DFT results

* NdCd [Pm-3m]: PBEsol net magnetic moment μ 1.90 μB per atom
* InGa5P6 [Cm]: PBEsol mean bond length between the P site and its 4 nearest neighbours 2.387 Å
* IrCoMn [#74]: SevenNet-l3i5 (machine-learned potential) (remark: not the ground state) atomic volume 13.8 Å^3/atom
* GaInNSb [#156], biaxially strained by +3% in the (0001) plane: PBE average DOS within approximately ±0.2 eV of the Fermi level 0.187 states/eV per atom, direction-averaged in-plane stress σ_ip (positive for tension) 3.286 GPa
* Ga3Co2Ir [#123], external pressure of 6 GPa: PBE average DOS within approximately ±0.2 eV of the Fermi level 0.385 states/eV per atom, spin polarization near the Fermi level 27.62 %, largest local spin magnetic moment μ_spin 0.321 μ_B
* GaAlAs2 [#123]: PBEsol E_form -0.14 eV/atom
* tetragonal SrSnO3 [I4/mcm], +3% biaxial strain in the (100) plane: r2SCAN (remark: doubtful) hole effective mass (harmonic mean over directions) 1.590 m0
* sidorenkite (MnNa3CPO7), +1% axial strain in the [001] direction: PBEsol lattice constant a 5.129 Å, b-axis lattice constant 6.683 Å, cell length c 9.061 Å, volumetric mass density 2.982 g/cm³, mean nearest-neighbour distance 1.695 Å, shortest P–neighbor distance in the first coordination shell 1.547 Å [measured: MnNa3CPO7 (P21/m): a = 8.986, b = 6.736, c = 5.16 Å (300 K, powder X-ray diffraction, on the paper's own axes); unstrained MnNa3CPO7 (sidorenkite, P21/m): density 2.98 g/cm³ (X-ray cell)]
* TaBiPb2O6 [#123]: LDA average DOS within approximately ±0.2 eV of the Fermi level 0.170 states/eV per atom
* cubic perovskite SnPbO3: MACE-MPA-0 (machine-learned potential) atomic volume 14.0 Å^3/atom [measured: SnPbO3 (Fd-3m): volume 15.39 Å³/atom (diffraction)]
* Zr2N2ClBr [#25], constrained to the Ti2N2ClBr lattice: PET-OMat-S+D3(BJ) (machine-learned potential) (remark: without LO-TO splitting) maximum zone-center phonon frequency (no LO-TO splitting) 776 cm^-1
* Cu2ZnSnSe4 [I-42m], +1.6% biaxial strain in the (001) plane, other dimensions held: HSE06 calculated lowest direct bandgap 0.511 eV [measured: unstrained Cu2ZnSnSe4 (I-4): band gap 1.05 eV (single crystal, electrolyte electroreflectance)]
* Al3N2P [#156]: vdW-DF-cx E_form -1.00 eV/atom
* Cu2Sc2S3Se [C2], at 1.5 GPa: PBEsol atomic volume 20.6 Å^3/atom
* Bi2Os2O7 [Fd-3m]: PBEsol atomic volume 12.6 Å^3/atom
* Al2GaBN4 [#25]: PBEsol E_form -1.03 eV/atom